With HSE06, we obtain for the (001) surface of Ti2NbSi6 (#21) (t_film = 19.7 Å) (remark: doubtful: it includes the strain energy of another functional's geometry) a surface energy of 2.2 J/m².
With PBEsol, we obtain for the (010) surface of ordered GeS0.4Se0.4Te0.2 (#8) (t_film = 7.8 Å) an electron affinity of 4.1 eV.
With r²SCAN+SOC, we obtain for YF3 (P-3c1) a formation energy of -4.5 eV per atom. Experimentally, YF3 (Pnma) has a formation enthalpy of -1718 kJ/mol (at 298 K).
Calculations on ordered Mg0.25Cd0.5Zn0.25Se (#6) with HSE06 yield a lattice constant a of 6.919 Å, a lattice constant b of 4.227 Å and a lattice constant c of 7.345 Å.